DFT results

Within PET-MAD-S 1.6 (machine-learned potential), Ge2Bi2Te5 [Cm] (remark: without LO-TO splitting) is found to have a highest zone-center phonon frequency of 166 cm-1.

Within GGA-PBE, Co$_4$NiAl$_5$ [P4/m] (biaxially strained by -3.6% in the (001) plane) is found to have a strain normal to the (001) plane of 5.873 %.

Within rSCAN, zinc-blende Si$_{0.5}$Ge$_{0.5}$ is found to have a formation energy of 0.02 eV/atom.

Within HSE06@PBE, Na$_6$Cl$_5$I [Cmmm] (biaxially strained by +1% in the (001) plane) is found to have a calculated smallest direct gap of 5.643 eV.

Within SevenNet-l3i5+D3(BJ) (machine-learned potential), Na2TaNbO6 [P4mm] (remark: without LO-TO splitting) is found to have a highest zone-center phonon frequency of 875 cm-1.

AuIn2 [Fm-3m] was studied in DFT-LDA, where its density of states within about 0.2 eV of the Fermi level equals 0.345 states/eV per atom and its mean Fermi velocity equals 11.33 10⁵ m/s.

InGaO$_3$ [R$\bar{3}$] (at 16 gigapascals) was studied in GGA-PBEsol, where its change in volume equals -7.053 %.

Within revPBE+U, K2NiF4 [I4/mmm] is found to have a largest spin moment on one atom of 1.849 μB. Experiment gives K2NiF4 (I4/mmm) an ordered moment of 2 μB (K2NiF4 type, for Ni).

Within GGA-PBE, zircon-type bismuth vanadate (biaxially strained by -2.4% in the (001) plane) is found to have an energy relative to the unstrained cell of 9.890 meV/atom and a mean in-plane stress, positive in tension of -4.555 GPa.

ordered Hf$_{0.5}$Zr$_{0.5}$N [P$\bar{6}$m2] was studied in r²SCAN, where its volume equals 11.8 Å³/atom.

Within DFT-LDA, FeAsS [P21/c] (-4.5% biaxial strain in the (100) plane) (remark: doubtful) is found to have a volume of 12.8 Å³/atom. Experiment gives unstrained FeAsS (P21/c) a volume of 14.62 Å³/atom (diffraction).

Within TPSS, ordered Mg$_{0.5}$Zn$_{0.5}$O [Cm] (at 6 gigapascals) is found to have a calculated band gap of 2.22 eV. Experiment gives Mg0.5Zn0.5O (alloy, P63mc) a band gap of 4.5 eV (film).

A sheet of CdI2 was studied in PET-OMat-S (machine-learned potential), where its lowest optical phonon at the zone centre (negative if imaginary) equals 30.42 cm⁻¹.

CsCl-type GdCd was studied in GGA-PBE, where its density of states within about 0.2 eV of the Fermi level equals 1.054 states/eV per atom, its mean Fermi velocity equals 3.110 10⁵ m/s, its spin polarisation near the Fermi level equals 9.42 % and its largest spin moment on one atom equals 7.169 μB.

Within PET-OMAD-S (machine-learned potential), Na3Ag2 [P4/mmm] is found to have a volume of 24.2 Å³/atom.

ordered W$_{0.5}$Mo$_{0.5}$SSe [P$\bar{6}$m2] (biaxially strained by -3% in the (0001) plane) was studied in PET-OMAD-S+D3(BJ) (machine-learned potential), where its energy relative to the unstrained cell equals 28.73 meV/atom and its mean in-plane stress, positive in tension equals -9.198 GPa.

ordered Ga$_{0.5}$Al$_{0.5}$BN$_2$ [Cm] (+1.5% [001] uniaxial strain) was studied in GGA-PBEsol, where its lowest optical phonon at the zone centre (negative if imaginary) equals 187.8 cm⁻¹, its mean electronic relative permittivity equals 5.191 and its long-wavelength refractive index (mean over directions) equals 2.278.

Within LAK, a 2D sheet of HfZrTiSe$_6$ (+0.75% in-plane biaxial strain) is found to have a calculated band gap of 0.84 eV.

pseudobrookite magnesium dititanate (biaxially strained by +2% in the (100) plane) was studied in r²SCAN, where its calculated band gap equals 3.27 eV. Experiment gives unstrained MgTi2O5 (pseudobrookite, Cmcm) a band gap of 3.4 eV.

NaCr$_3$Ni$_2$O$_8$ [Cm] was studied in PBE+U, where its lattice constant a equals 10.44 Å, its lattice constant b equals 5.971 Å, its lattice constant c equals 6.144 Å and its β of the conventional cell equals 125.9 °.

CeB$_5$C [P4mm] was studied in MACE-MPA-0 (machine-learned potential), where its volume equals 9.5 Å³/atom.

Within r2SCAN+rVV10, a 2D sheet of ordered Sn$_{0.5}$Ge$_{0.5}$Se$_{0.25}$Te$_{0.75}$ (+0.8% in-plane biaxial strain) (remark: doubtful) is found to have an ionization energy of 4.09 eV.

PrAlGe [I41md] was studied in r²SCAN, where its formation energy equals -0.84 eV/atom.

MoSiC$_2$ [R3m] was studied in GGA-PBEsol, where its resistivity times mean free path, ρλ (in the basal plane) equals 15.20 10⁻¹⁶ Ω m² and its resistivity times mean free path, ρλ (along c) equals 37.03 10⁻¹⁶ Ω m².

Within MACE-MPA-0 (machine-learned potential), vanadium monoselenide [Cmcm] (+3% (001) biaxial strain, out-of-plane dimension fixed) (remark: doubtful: it relaxed to a cell whose proportions differ from the given one's by over 8%) is found to have an energy relative to the unstrained cell of 15.14 meV/atom and a mean in-plane stress, positive in tension of 4.281 GPa.

CaOsSe3 [I4/mcm] was studied in GGA-PBE, where its formation energy equals -0.51 eV/atom.

AlBN$_2$ [R3m] was studied in MACE-MPA-0 (machine-learned potential) (remark: without LO-TO splitting), where its highest zone-center phonon frequency equals 963 cm-1.

Within MS2, rock-salt chromium nitride [Fm$\bar{3}$m] (remark: not the ground state) is found to have a density of states within about 0.2 eV of the Fermi level of 0.308 states/eV per atom, a mean Fermi velocity of 2.632 10⁵ m/s, a spin polarisation near the Fermi level of 67.89 % and a largest spin moment on one atom of 2.741 μB. Experiment gives it an ordered moment of 2.4 μB (for Cr, in the orthorhombic phase below the Néel point, by neutron diffraction).

SnSrTa$_2$O$_6$ [P4/mmm] was studied in GGA-PBE, where its volume equals 13.3 Å³/atom.

LaYAl$_2$O$_6$ [I$\bar{4}$2m] (+1.2% [110] uniaxial strain) was studied in SevenNet-0 (machine-learned potential), where its volume equals 10.8 Å³/atom.

Si$_2$CGe [P3m1] (-0.75% [0001] uniaxial strain) was studied in GGA-PBE, where its density of states within about 0.4 eV of the Fermi level equals 0.176 states/eV per atom, its energy relative to the unstrained cell equals 0.453 meV/atom and its uniaxial stress, positive in tension equals -1.385 GPa.

Ga4AlP5 [R3m] was studied in GGA-PBEsol, where its elastic constant C13 equals 41.43 GPa, its elastic constant C33 equals 173.5 GPa, its elastic constant C44 equals 45.59 GPa, its Poisson's ratio (Hill average) equals 0.248, its Vickers hardness (empirical estimate) equals 7.797 GPa and its longitudinal speed of sound in a polycrystal equals 6.376 km/s.